Computed values

formula; space group; system; experimental value; theory; result
ZrGeSi2O8; Cmm2; -; -; AM05; hole mass (harmonic mean over directions) 1.736 m_e
2H-gallium monophosphide; -; -; GaP (cubic, F-43m): hole mass 0.6 m_e; GLLB-SC; hole mass (harmonic mean over directions) 0.300 m_e
GeSi4; R3m; +1% uniaxial strain parallel to [0001]; -; DFT-LDA; hole mass (harmonic mean over directions) 0.190 m_e
Mg3SeTe2; C222; -; -; DFT (PBEsol); hole mass (harmonic mean over directions) 0.519 m_e
MgZn3O4; P3m1; -2% uniaxial strain along [0001]; -; DFT (PBEsol); "hole mass (harmonic mean over directions) 0.619 m_e; energy relative to the unstrained cell 1.924 meV/atom; uniaxial stress, positive in tension -2.366 GPa"
CdAlGaS4; I-4; -3% biaxial strain in the (110) plane; -; DFT (PBE); hole mass (harmonic mean over directions) 0.486 m_e
MgCd3SSe3; R3m; -; -; DFT (PBEsol); hole mass (harmonic mean over directions) 0.258 m_e
3R-moly disulfide; -; -; MoS2 (2H, P63/mmc): hole mass 0.8 m_e (in the basal plane, 20 K, ARPES); DFT-LDA; hole mass (harmonic mean over directions) 0.676 m_e